With MS2, we obtain for wurtzite InN in P63mc a theoretical bandgap energy of 0.00 eV. Measurements on it find a band gap of 0.7 eV (photoluminescence).
Calculations on the (112̄0) facet of ordered Mg₀.₅Zn₀.₅O in R3m (9.8 Å film) with HSE06@PBE yield a theoretical bandgap energy of 3.54 eV. In experiments on Mg0.5Zn0.5O (alloy), the band gap is 4.5 eV (film).
With PBE+D3(BJ), we obtain for Sr₃Ca₄ in Cm a theoretical bandgap energy of 0.00 eV.
Calculations on the (110) facet of diamond (carbon) (3.8 Å film, hydrogen-capped) with r2SCAN+rVV10 yield a theoretical bandgap energy of 3.17 eV. As measured, bulk C (diamond, Fd-3m) has a band gap of 5.33 eV.